Computed values

tetragonal PbTiO3 (P4mm), (001) plane strained biaxially by -1%
functional: PBEsol
V/N: 12.9 Å^3/atom
observed: unstrained PbTiO3 (P4mm): volume 12.68 Å³/atom (298 K, diffraction)

YScGaN3 (P3m1), (0001) plane strained biaxially by -2.25%
functional: mBJ
remark: doubtful
hole effective mass (harmonic mean over directions): 0.684 mₑ